Calculated properties

When beta-HgS [F-43m, #216] is calculated with GGA-PBE, the formation energy is -0.15 eV/atom. In experiments on HgS (F-43m), the formation enthalpy is -46.7 kJ/mol (298.15 K, critically selected value). When V2Pb15S3 [P-3m1] is calculated with GGA-PBEsol, the largest atomic moment is 1.58 μB, the magnetisation is 0.00 T, the size of the spin polarisation at Fermi level is 0.0 % and the lead of parallel spins over the best other order is -63 meV per magnetic atom. When Li2MgH4 [Pbam, #55] is calculated with r2SCAN meta-GGA, the density is 1.07 g/cm³, the energy above competing phases is 20 meV/atom and the cohesive energy is 2.39 eV/atom. We ran HSE06 hybrid DFT on Pb2O3 [R-3, #148] and found that its calculated band gap is 2.65 eV. When RbBiP2O7 [P1, #1] is calculated with DD-r2SCANH with spin-orbit coupling, the calculated band gap is 6.73 eV. We ran r2SCAN meta-GGA on CsCdCl3 [P4/mmm, #123] and found that its electronic permittivity is 3.16. When NdN [Fm-3m, #225] is calculated with GGA-PBE, the shear modulus is 96.5 GPa and the Young's modulus is 235 GPa. When Al(OH)F2 [P1, #1] is calculated with r2SCAN meta-GGA, the shear modulus is 72 GPa and the Young's modulus is 157 GPa. When NbSeI [R3m, #160] is calculated with r2SCAN+rVV10, the calculated least direct gap is 0.82 eV. When AcSbS [P4/nmm, #129] is calculated with PBEsol, harmonic, the lowest optical phonon at Γ (negative if imaginary) by PBEsol is -80 cm⁻¹, the highest phonon at Γ without the LO shift by PBEsol is 216 cm⁻¹, the lowest phonon among the waves that double the cell (negative if imaginary) by PBEsol is -82 cm⁻¹, the most imaginary phonon (negative, or 0 if there is none) by PBEsol is -82 cm⁻¹ and the top of the phonon spectrum by PBEsol is 244 cm⁻¹. When CsTl4F5 [C2/m, #12] is calculated with r2SCAN meta-GGA, the formation energy is -2.02 eV/atom. When NaBiO3 [Fd-3m, #227] is calculated with r2SCAN meta-GGA, the density is 6.01 g/cm³, the energy above competing phases is 70 meV/atom and the cohesive energy is 3.58 eV/atom. When NaBiO3 (R-3) is measured, the density is 6.5 g/cm³ (given as relative density). We ran r2SCAN meta-GGA on NdDyMg2 [P4/mmm, #123] and found that its density is 5.22 g/cm³, its energy above competing phases is 6 meV/atom and its states at Fermi level is 1.19 per eV per atom. When V8O7F2 [R-3m] is calculated with r2SCAN+U+rVV10, the density is 5.04 g/cm³. When NbHTe2 [P6_3/mmc, #194] is calculated with HSE06 hybrid DFT, the calculated least direct gap is 2.14 eV. We ran GGA-PBE on Rb2CrMoF6 [Fm-3m, #225] and found that its net magnetic moment is 0.80 μB/atom.